MgTmSn (I4/mmm): calculated and measured properties

Lattice constant a
- calculated, PBEsol: 4.37 Å
- experiment: 4.332 Å (powder X-ray diffraction)

Lattice constant c
- calculated, PBEsol: 15.97 Å
- experiment: 15.718 Å (powder X-ray diffraction)